First-principles data

crystal & symmetry & method & remark & calculated electronic band gap [eV] & measured \\
\hline
DyFSe & #129 & DFT-HSE06 & 4f levels left out & 1.76 & - \\
CrP$_2$S$_6$V & #5 & DFT-HSE06 & - & 2.17 & - \\
cubic Br$_3$CsSn & - & DFT-HSE06 & - & 0.86 & - \\
Sr2PtH4 & I4/mmm & evGW0 & - & 1.78 & - \\
Ti5Be2B4 & Cmmm & DFT-r2SCAN & - & 0.00 & - \\
CuGaMg$_2$S$_4$ & #31 & r2SCAN+rVV10 & - & 2.14 & - \\
cubic F$_6$K$_2$Si & #225 & GW (G₀W₀@r2SCAN) & - & 13.16 & optical gap = 9.6 eV (powder, 7.3 K, exciton peak in synchrotron VUV luminescence excitation spectrum) \\
C$_4$H$_2$S$_4$ & #1 & DFT-HSE06 & - & 1.07 & - \\
MgGaSe2Br & P-3m1 & DD-r2SCANH with spin-orbit coupling & - & 2.16 & - \\
Na2CrMoS4 & P3m1 & r2SCANh & - & 1.63 & - \\
O$_7$Re$_2$Y$_2$ & #227 & DFT-r2SCAN & - & 1.17 & - \\
Cs$_2$GeI$_6$ & #225 & DFT-HSE06 & - & 0.09 & - \\